DFT results

HfZr3Se8 (P-4m2) | PW91 | E_form -1.10 eV/atom
α-titanium(III) oxide | LDA+U (remark: doubtful) | DOS near E_F (about ±0.2 eV) 0.189 states/eV per atom
K2CuF4 (I4/mmm) | r²SCAN (remark: not the ground state) | maximum local spin moment 0.736 μ_B
Ti3GeO8 (C2) | GGA-PBEsol | mean atomic volume 23.4 Å^3/atom
MgCdZn2O4 (Amm2), -0.8% uniaxial strain along [010] | HSE06@PBE | calculated smallest direct gap 2.284 eV
In2Ga2AsBi3 (Imm2), at 0.5 GPa | r²SCAN | DOS near E_F (about ±0.2 eV) 0.479 states/eV per atom
ZnHgTe2 (R3m) | LDA | lowest optical phonon frequency at Γ (imaginary shown as negative) 27.56 cm-1
AuAlS2 (C2/m) | MACE-MPA-0 (machine-learned potential) | E_form -0.47 eV/atom
LiSbS2 (C2/c) | r²SCAN | mean atomic volume 21.2 Å^3/atom
natrite (sodium carbonate), (100) plane strained biaxially by +3.6%, remaining dimensions unchanged | HSE06@PBE | calculated smallest direct gap 5.382 eV
huntite-type LaFe3B4O12, ε_biax = -0.75% in the (0001) plane | HSE (remark: not the ground state) | maximum local spin moment 4.285 μ_B
HfWZrC3 (P-3m1), at a pressure of 15 GPa | GGA-PBE | DOS near E_F (about ±0.4 eV) 0.250 states/eV per atom
Na6PbWO8 (P2) | GGA-PBEsol | E_form -1.74 eV/atom
NbWMo2S5Se3, sheet, -1% biaxial strain in its plane | PET-OMAD-S (machine-learned potential) | ΔE vs. the undeformed cell 2.717 meV/atom | average in-plane stress σ_2D (+ tensile, − compressive) -1.466 N/m
Li2AuSn (F-43m) | LDA | lowest optical phonon frequency at Γ (imaginary shown as negative) 122.2 cm-1
CoPt3Ni2Cu6 (Pmm2), ε_biax = -1.2% in the (100) plane | GGA-PBEsol | cell parameter a 2.659 Å | unit-cell parameter b 12.56 Å | c lattice constant 4.331 Å | density 13.12 g/cm^3 | mean distance to the closest neighbouring atom 2.516 Å | shortest Ni nearest-neighbour distance 2.515 Å
Ag2Cu2In3Sn (Pmm2) | r²SCAN | mean atomic volume 19.5 Å^3/atom
lead metastannate (PbSnO3) (P4mm), same cell size and shape as PbTiO3 | LDA | calculated smallest direct gap 3.046 eV [measured: unstrained PbSnO3 (Fd-3m): band gap 2.8 eV (powder, UV-vis diffuse reflectance)]
NiFe2Co (P-6m2) | GGA-PBE | DOS near E_F (about ±0.2 eV) 1.196 states/eV per atom | average band velocity magnitude at E_F 2.260 10⁵ m/s | spin polarisation near the Fermi level -65.97 % | maximum local spin moment 2.478 μ_B | direction-averaged ω_p 5.319 eV | basal-plane Drude plasma energy ħω_p 5.451 eV
FeYAsS (P4/nmm), antiferromagnetic order between adjacent (001) planes | SCAN (remark: doubtful: it includes the strain energy of another functional's geometry) | energy relative to the ferromagnetically initialized state -5.33 meV per Fe atom
MgGeO2 (P4mm), at a pressure of 3 GPa | GGA-PBE | electron effective mass 0.82 m_0
niobium (Nb) (Im-3m) | GGA-PBEsol | mean atomic volume 17.5 Å^3/atom [measured: volume 18.56 Å³/atom (diffraction)]
molybdenum phosphide (MoP) (P6_3/mmc) | PET-OMat-S (machine-learned potential) | mean atomic volume 14.5 Å^3/atom [measured: MoP (P-6m2): volume 14.35 Å³/atom (diffraction)]
CdHgI4 (P-4m2) | PET-OMat-S+D3(BJ) (machine-learned potential) | lowest optical phonon frequency at Γ (imaginary shown as negative) 16.18 cm-1